Q: What does DFT (PBEsol) give for Ti₃SiO₈ [P2/m]?
A: The V/N is 9.7 A^3/atom.

Task: estimate the MACE-MPA-0+D3(BJ) (machine-learned potential) result for BaPbZr₂O₆ [Fm3̄m] (remark: without LO-TO splitting).
Answer: highest phonon wavenumber at q = 0 (without LO–TO splitting) 796 cm^-1

Q: What does DFT (PBEsol) give for Ta3Nb2C5 [R-3m] (+2% uniaxial strain along [11-20], other dimensions held)?
A: The mean NN distance is 2.219 Å, the shortest center-to-vertex distance in the Nb coordination polyhedron is 2.221 Å and the longest Nb–neighbour distance in the first coordination sphere is 2.255 Å.

Q: What does DFT (PBE) give for AgTaO3 [Pm-3m] (-2% biaxial strain in the (001) plane)?
A: The average electron effective mass is 0.33 m_0.

Task: estimate the GFN1-xTB (tight binding) result for rutile TiO2 [P42/mnm] (+1.5% biaxial strain in the (001) plane, other dimensions held).
Answer: lowest optical phonon frequency at Γ (imaginary shown as negative) -186.7 cm^-1

In experiments on NaCoZr2F11 (C2/m), the volume is 13.98 Å³/atom (293 K, diffraction).
Q: What does PET-OMat-S (machine-learned potential) give for NaCoZr2F11 [C2/m]?
A: The V/N is 14.7 A^3/atom.

Task: estimate the DFT (PBEsol) result for TaNb₅C₆ [P6̄] (cell parameters taken from TaNb₅N₆).
Answer: density of electronic states g(E) within roughly 0.4 eV on either side of the Fermi level 0.574 states/eV per atom

Task: estimate the DFT (PBE) result for TaMoIr3Co3 [Amm2] (+1.5% biaxial strain in the (010) plane, other dimensions held).
Answer: density of electronic states g(E) within roughly 0.2 eV on either side of the Fermi level 0.753 states/eV per atom

Task: estimate the DFT (PBEsol) result for Ti₂IrNi [Fm3̄m].
Answer: ρ 10.33 g/cm^3, mean NN distance 2.625 Å, cell parameter a 6.063 Å and ⟨d⟩ from the Ti site to its 8 NNs 2.625 Å

Q: What does HSE06@PBE give for Li₇AgO₄ [P4̄3m]?
A: The computed band-gap energy is 3.95 eV.

Q: What does MACE-MPA-0+D3(BJ) (machine-learned potential) give for In₃GaAlN₅ [R3m]?
A: The lowest optical phonon frequency at Γ (imaginary shown as negative) is 52.65 cm^-1.

Q: What does DFT (PBEsol) give for Ti₂VMn₂Zn₃ [Amm2] (+3% equibiaxial strain in (001), other strain components zero) (remark: doubtful)?
A: The density of electronic states g(E) within roughly 0.2 eV on either side of the Fermi level is 0.791 states/eV per atom, the spin polarisation of the electronic states near the Fermi level is 11.18 %, the maximum site-projected spin moment is 2.555 Bohr magnetons, the strain-induced change in total energy is 17.67 meV per atom and the mean in-plane stress (negative in compression) is 6.665 GPa.

Q: What does SevenNet-0 (machine-learned potential) give for NbMoPt₆ [P6̄m2]?
A: The Voigt–Reuss–Hill shear modulus is 49.31 GPa, the polycrystalline Young's modulus (Hill) is 138.5 GPa, the elastic stiffness c11 is 304.6 GPa, the elastic stiffness c12 is 210.5 GPa, the elastic stiffness c13 is 204.5 GPa and the elastic stiffness c33 is 321.6 GPa.

Q: What does DFT (PBEsol) give for GaAl [R3̄m] (biaxial ε∥ = -3%, (0001) plane) (remark: doubtful)?
A: The Fermi velocity averaged over the Fermi surface is 14.36 10⁵ m/s.

Task: estimate the DFT-LDA result for WMo3S8 [Imm2].
Answer: V/N 16.8 A^3/atom

Q: What does PET-OMat-S (machine-learned potential) give for ErZrC₄ [Pmmm]?
A: The V/N is 10.4 A^3/atom.

Q: What does DFT (PBE) give for Zn₃Ge₃Sb₄F₄ [Imm2]?
A: The ΔHf is -0.66 eV atom⁻¹.

Task: estimate the AM05 result for PtTe [P6₃/mmc] (remark: doubtful).
Answer: density of electronic states g(E) within roughly 0.2 eV on either side of the Fermi level 0.604 states/eV per atom and Fermi velocity averaged over the Fermi surface 5.881 10⁵ m/s

Task: estimate the PBE+U result for Cu2Mn3SbO8 [R-3m].
Answer: maximum site-projected spin moment 4.240 Bohr magnetons

Q: What does DFT (PBE) give for W₃MoO₁₂ [I4mm] (remark: doubtful: it includes the strain energy of another functional's geometry)?
A: The ΔHf is -2.09 eV atom⁻¹.

Experiment gives SrAgAs (P63/mmc) a volume of 24.55 Å³/atom (diffraction).
Q: What does CHGNet 0.3.0 (machine-learned potential) give for SrAgAs [P6₃/mmc]?
A: The V/N is 25.3 A^3/atom.

As measured, MgTiO3 (geikielite, R-3) has a band gap of 3.7 eV.
Task: estimate the r2SCAN+D3(BJ)-ATM result for MgTiO₃ [P4mm].
Answer: computed band-gap energy 3.41 eV

Task: estimate the PET-OMAD-S+D3(BJ) (machine-learned potential) result for Cs₃Bi [Fm3̄m] (at 2 gigapascals).
Answer: V/N 38.9 A^3/atom

Task: estimate the DFT (r2SCAN) result for CuPt-ordered InGaSb₂ [R3m] (at 2 gigapascals) (remark: without LO-TO splitting).
Answer: highest phonon wavenumber at q = 0 (without LO–TO splitting) 217 cm^-1